Simulation summary

La3YS6 (P3m1)
functional: r2SCAN meta-GGA
remark: without LO-TO splitting
highest optical phonon frequency at Γ: 292 1/cm

HfMoN<sub>2</sub> (Pmma)
functional: DFT (PBEsol)
remark: without LO-TO splitting
highest optical phonon frequency at Γ: 676 1/cm

LiOsPbTa (F-43m)
functional: PET-OMat-S (machine-learned potential)
remark: without LO-TO splitting
highest optical phonon frequency at Γ: 369 1/cm

wurtzite CdS (P6<sub>3</sub>mc), +2.25% [0001]/[1-100] shear strain
functional: Stillinger-Weber (force field)
remark: without LO-TO splitting
highest optical phonon frequency at Γ: 385 1/cm
experiment: CdS (F-43m): highest zone-centre phonon = 246 cm⁻¹ (film, 4.1 nm, 100 K, in situ resonant Raman)